At the HSE06 hybrid DFT level, SiSn in No. 216 shows a calculated bandgap energy of 1.03 eV.

At the BLYP level, hcp tin in No. 194 (at p = 4.5 GPa) shows a calculated bandgap energy of 0.00 eV. In experiments on Sn (Fd-3m) at ambient pressure, the band gap is 0 eV (at an unstated temperature).

At the DFT-LDA level, sodium bromide in No. 221 (lattice parameters set to NaCl values) shows a calculated bandgap energy of 3.39 eV. Experimentally, unstrained NaBr (Fm-3m) has a band gap of 7.7 eV (single crystal).

According to GGA-PBEsol, HgZnTe2 in No. 156 has a volume per atom of 31.0 Å³/atom.